compound, symmetry, case, functional, remark, result, experimental value
Y3VCo8, #160, -, DFT (r2SCAN), -, density of states within about 0.4 eV of the Fermi level 0.911 states/eV per atom; spin polarisation near the Fermi level -35.61 %; largest spin moment on one atom 1.962 μB, -
Ba2SrZn3In9, Fmm2, -, DFT (r2SCAN), -, density of states within about 0.4 eV of the Fermi level 0.316 states/eV per atom, -
C26H12Br4GaS14, #11, biaxially strained by -0.8% in the (001) plane, r2SCAN+D3(BJ), -, density of states within about 0.4 eV of the Fermi level 0.052 states/eV per atom, -
WTa3Te8, #187, -, SCAN, -, density of states within about 0.4 eV of the Fermi level 0.541 states/eV per atom, -
GaB5P6, #156, biaxially strained by +1.5% in the (10-10) plane, hybrid DFT (HSE06), -, density of states within about 0.4 eV of the Fermi level 0.037 states/eV per atom, -
Ir3Rh3Pt2Al8, Fmm2, Fmm2 order with 71% unlike pairs, DFT (r2SCAN), -, density of states within about 0.4 eV of the Fermi level 0.257 states/eV per atom; energy relative to the Fmm2 order with 57% unlike pairs -5.449 meV/atom, -
RbCuInF6, #162, -, HLE17, -, density of states within about 0.4 eV of the Fermi level 0.255 states/eV per atom; spin polarisation near the Fermi level -82.40 %; largest spin moment on one atom 0.731 μB, -
ZrCoSi, #62, biaxially strained by +1.5% in the (100) plane, r2SCAN+SOC, -, density of states within about 0.4 eV of the Fermi level 0.677 states/eV per atom, -
Pt4CoCuAl6, #139, biaxially strained by +1% in the (001) plane, DFT (LDA), -, density of states within about 0.4 eV of the Fermi level 0.360 states/eV per atom, -
Sc3Ti5N8, #166, -1% [1-100] uniaxial strain, DFT-PBEsol, -, "density of states within about 0.4 eV of the Fermi level 0.342 states/eV per atom; energy relative to the unstrained cell 1.479 meV/atom; uniaxial stress, positive in tension -4.556 GPa", -
Pd3Ge, #59, -, DFT (r2SCAN), -, density of states within about 0.4 eV of the Fermi level 0.433 states/eV per atom, -
NbMoCo, #8, P = 7.5 GPa, DFT (r2SCAN), -, density of states within about 0.4 eV of the Fermi level 0.946 states/eV per atom, -
Sb3Te3O, #176, with the lattice vectors of Sb3Se3O, DFT (r2SCAN), doubtful, density of states within about 0.4 eV of the Fermi level 0.338 states/eV per atom, -
InBi4Se7, P-3m1, -1% biaxial strain in the (0001) plane, rVV10, "doubtful: the average over energy may be far from the value at the Fermi level itself, and can even change the other way", density of states within about 0.4 eV of the Fermi level 0.241 states/eV per atom, -
RuGe2, I4/mcm, -, r2SCAN-L, -, density of states within about 0.4 eV of the Fermi level 0.535 states/eV per atom, -
Sr4Ir4Ga2SiGe, #107, +2.4% [100] uniaxial strain, vdW-DF-C09, -, density of states within about 0.4 eV of the Fermi level 0.480 states/eV per atom, -
orthorhombic MnCoSi, Pnma, "+3% biaxial strain in the (001) plane, other dimensions held", DFT (r2SCAN), -, density of states within about 0.4 eV of the Fermi level 0.298 states/eV per atom; spin polarisation near the Fermi level -0.55 %; largest spin moment on one atom 3.557 μB, "unstrained MnCoSi (Pnma): ordered moment 2.6 μB (for Mn, at 4.2 K, by neutron diffraction)"
TaMnNiRh, #119, -, hybrid DFT (HSE06), doubtful: it relaxed to a cell whose proportions differ from the given one's by over 8%, density of states within about 0.4 eV of the Fermi level 0.317 states/eV per atom; largest spin moment on one atom 4.260 μB, -
La4FeCuCo2Ge8, Cm, "-4.5% biaxial strain in the (001) plane, other dimensions held", hybrid DFT (HSE06), -, "density of states within about 0.4 eV of the Fermi level 0.286 states/eV per atom; energy relative to the unstrained cell 60.80 meV/atom; mean in-plane stress, positive in tension -12.51 GPa", -
In4Al2N3As3, #156, -, r2SCAN+D4, -, density of states within about 0.4 eV of the Fermi level 0.100 states/eV per atom, -
Ga4SnSb2Te, Cm, -, DFT (LDA), -, density of states within about 0.4 eV of the Fermi level 0.105 states/eV per atom, -
MgNi2O4, #88, spin polarization neglected, rSCAN, -, density of states within about 0.4 eV of the Fermi level 0.967 states/eV per atom, -
In2GaSb3, #15, -, HSE12s, -, density of states within about 0.4 eV of the Fermi level 0.514 states/eV per atom, -
C14 Laves phase TaCo2, -, +3% [11-20] uniaxial strain, DFT (LDA), -, density of states within about 0.4 eV of the Fermi level 1.454 states/eV per atom, -